Calculated properties

r²SCAN+rVV10 run on ThGeF8 in Pm finished: atomic volume = 14.6 Å^3/atom
r2SCAN run on AuCdAl in F-43m, No. 216 finished: atomic volume = 20.7 Å^3/atom
PBE run on KCuPo in P6_3/mmc, No. 194 finished: atomic volume = 32.3 Å^3/atom
r2SCAN run on LaPtIn4 in Pmma, No. 51 finished: atomic volume = 24.2 Å^3/atom
r²SCAN+rVV10 run on HoO(OH) (holmium oxyhydroxide) in R3m, No. 160 finished: atomic volume = 12.4 Å^3/atom
PBE run on GaPO4 in C2 finished: atomic volume = 12.9 Å^3/atom; vs expt.: GaPO4 (P3121): volume 12.60 Å³/atom (173 K, diffraction)
r²SCAN+U run on PbFeGaO4 in C2 finished: atomic volume = 15.4 Å^3/atom
HSE06 run on La2PtO4 in I4/mmm, No. 139 finished: atomic volume = 14.8 Å^3/atom